Computed values

PET-OMAD-S (machine-learned potential) run on ordered Na0.25Li0.75Br [#221] finished: cell volume per atom = 22 A^3/atom
CHGNet 0.3.0 (machine-learned potential) run on ε-TiH2 [I4/mmm], at 2.5 GPa (remark: doubtful: it relaxed to a cell whose proportions differ from the given one's by over 8%) finished: cell volume per atom = 7 A^3/atom; vs measured: TiH2 (I4/mmm) at ambient pressure: volume = 7.25 Å³/atom (diffraction)
DFT-PBEsol run on ordered Ga0.5Al0.5Sb [#115], +1.2% isotropic strain within the (001) plane finished: cell volume per atom = 29 A^3/atom
Stillinger-Weber (force field) run on cubic ZnTe finished: cell volume per atom = 28 A^3/atom; vs measured: volume = 28.22 Å³/atom (diffraction)
PBE+D3 run on Mg1 O1 [#225], -1% isotropic strain within the (110) plane (remark: doubtful) finished: cell volume per atom = 9 A^3/atom; vs measured: unstrained Mg1 O1 (Fm-3m): volume = 9.34 Å³/atom (300 K, diffraction)
DFT (LDA) run on Rb [Im-3m] finished: cell volume per atom = 78 A^3/atom; vs measured: volume = 88.14 Å³/atom (77 K, diffraction)
PBE+rVV10L run on Co1 Si1 V1 [#216] finished: cell volume per atom = 13 A^3/atom; vs measured: Co1 Si1 V1 (Pnma): volume = 12.23 Å³/atom (293 K, diffraction)
DFT-PBEsol run on Te2 Tl1 Y1 [#166] finished: cell volume per atom = 33 A^3/atom
AM05 run on wurtzite InN [P63mc] finished: cell volume per atom = 16 A^3/atom; vs measured: volume = 15.39 Å³/atom (diffraction)
WC run on Nb3Sb [Pm-3n], at 3 GPa finished: cell volume per atom = 18 A^3/atom; vs measured: Nb3Sb (Pm-3n) at ambient pressure: volume = 18.19 Å³/atom (diffraction)
PET-MAD-S 1.6+D3(BJ) (machine-learned potential) run on ZB GaAs finished: cell volume per atom = 22 A^3/atom; vs measured: volume = 22.59 Å³/atom (diffraction)
DFT-PBEsol run on cubic AlSb, +0.75% uniaxial deformation along [111] finished: cell volume per atom = 29 A^3/atom; vs measured: unstrained AlSb (F-43m): volume = 28.86 Å³/atom (diffraction)